Simulation summary

Compound, Symmetry, System, Method, Remark, Result, observed
Bi2Ni3Mn2O12, No. 146, -, DFT-r2SCAN, -, heat of formation -1.3 eV per atom, -
Ra2GdWO6, No. 194, -, r2SCAN+U, -, heat of formation -3.0 eV per atom, -
L21 Ru2MnSi, -, -, DFT-r2SCAN, -, modulus of elasticity in shear 144 GPa; Young's modulus 364 GPa, -
ThSe2S, No. 62, -, DFT-r2SCAN, -, magnetic moment 0.0 μB/atom, -
B2O3, P41212, -, DFT-HSE06, -, calculated minimum vertical gap between the valence and conduction bands 7.85 eV; D_calc 1.63 g/cm³, B2O3 (amorphous): density = 1.843 g/cm³
As2O3, No. 43, "gap: HSE06, wavelength: 589, thickness: 500", "r2SCAN+rVV10 with independent particles and HSE06's gap, where absorption reaches 1 per μm", "by direct transitions alone, 0.30 eV above the indirect gap", absorption onset (α = 1 μm⁻¹) 5.33 eV, -
RbCrF4, No. 127, -, r2SCAN+rVV10, -, mean atomic volume 15 Å^3/atom, -
FeOsIr, No. 38, -, DFT-r2SCAN, -, heat of formation 0.0 eV per atom, -
AlPO4, No. 82, -, DD-r2SCANH, -, calculated band gap E_g 11.2 eV, AlPO4 (phase not stated): optical gap = 8.1 eV
LiNbO3-type FeInO3, -, -, a study of an altermagnet's splitting in HSE06 (with r2SCAN+U's k-mesh correction), -, average altermagnetic spin splitting (HSE06) 0.037 eV, -
Na2SnP4O12, No. 85, -, DFT-r2SCAN, -, ε_elec from r2SCAN 2.86, -
YbAlO3, Pnma, -, DFT-r2SCAN, -, site magnetic moment (max.) 0.93 μ_B; saturation magnetization 0.23 T; energy of the lowest non-ferromagnetic order relative to the ferromagnetic state 1 meV per magnetic atom, "saturation moment per atom = 0.76 μB (2 K, angle-dependent magnetisation at 5 T)"